{"formula": "SnGeBi4S8", "sg": "C2/m", "xc": "DFT-LDA", "remark": "doubtful", "hole effective mass mh* harmonically averaged over directions [mₑ]": 0.435}
{"formula": "BaSrZr₂O₆", "sg": "P4/mmm", "case": "at 3 GPa", "xc": "DFT-LDA", "remark": "doubtful", "hole effective mass mh* harmonically averaged over directions [mₑ]": 1.166}
{"formula": "MoW₃S₆Se₂", "sg": "Cm", "xc": "rev-vdW-DF2", "hole effective mass mh* harmonically averaged over directions [mₑ]": 0.696}
{"formula": "HfSiC₂", "sg": "P6₃mc", "xc": "r2SCAN meta-GGA", "hole effective mass mh* harmonically averaged over directions [mₑ]": 1.381}
{"formula": "KLaTi₂O₆", "sg": "Fm-3m", "xc": "mBJ", "remark": "doubtful", "hole effective mass mh* harmonically averaged over directions [mₑ]": 1.495}
{"formula": "LiGaS₂", "sg": "P3m1", "xc": "DFT (PBEsol)", "hole effective mass mh* harmonically averaged over directions [mₑ]": 0.852, "Voigt–Reuss–Hill shear modulus [GPa]": 17.69, "Young's modulus (Voigt–Reuss–Hill average) [GPa]": 46.66, "elastic modulus C11 [GPa]": 83.77, "elastic modulus C12 [GPa]": 39.67, "elastic modulus C13 [GPa]": 21.85}
{"formula": "HfGeZr₂S₈", "sg": "C222", "xc": "DFT (PBEsol)", "remark": "doubtful", "hole effective mass mh* harmonically averaged over directions [mₑ]": 0.650}
{"formula": "Zn₂InAl₃O₈", "sg": "Cm", "xc": "DFT (PBE)", "remark": "doubtful", "hole effective mass mh* harmonically averaged over directions [mₑ]": 2.023}
{"formula": "Cd5HgS2Se4", "sg": "P3m1", "xc": "DFT (PBE)", "remark": "doubtful: the gap is so narrow that the bands may be inverted", "hole effective mass mh* harmonically averaged over directions [mₑ]": 0.117}
{"formula": "cubic BaTiO₃", "case": "uniaxial strain ∥ [001]: +2%", "xc": "DFT (PBEsol)", "hole effective mass mh* harmonically averaged over directions [mₑ]": 1.127, "strain-induced change in total energy [meV/atom]": 3.815, "uniaxial tensile stress (negative in compression) [GPa]": 4.763}
{"formula": "MgSiN2", "sg": "R3m", "case": "-1.5% biaxial strain in the (0001) plane", "xc": "DFT (PBE)", "remark": "doubtful", "hole effective mass mh* harmonically averaged over directions [mₑ]": 0.864}
{"formula": "zinc-blende SiC", "case": "uniaxial strain ∥ [110]: +1.5%", "xc": "DFT (PBEsol)", "hole effective mass mh* harmonically averaged over directions [mₑ]": 0.490, "strain-induced change in total energy [meV/atom]": 3.120, "uniaxial tensile stress (negative in compression) [GPa]": 6.592, "experiment": "unstrained SiC (3C, F-43m): hole mass 0.45 m_e"}
{"formula": "Pb2F2ClBr", "sg": "P4mm", "case": "+1.5% uniaxial strain along [100]", "xc": "r2SCAN meta-GGA", "remark": "doubtful", "hole effective mass mh* harmonically averaged over directions [mₑ]": 1.315}
{"formula": "KO₃Br", "sg": "R3m", "case": "+1.5% [0001]/[11-20] shear strain", "xc": "DFT-LDA", "hole effective mass mh* harmonically averaged over directions [mₑ]": 0.765, "strain-induced change in total energy [meV/atom]": 0.290, "τ [GPa]": 0.414}
{"formula": "Cd6S5Se", "sg": "P3m1", "xc": "TASK", "hole effective mass mh* harmonically averaged over directions [mₑ]": 0.517}
{"formula": "wurtzite ZnS", "sg": "P6₃mc", "xc": "SCAN", "hole effective mass mh* harmonically averaged over directions [mₑ]": 0.491, "experiment": "hole mass 1.4 m_e (along c, top)"}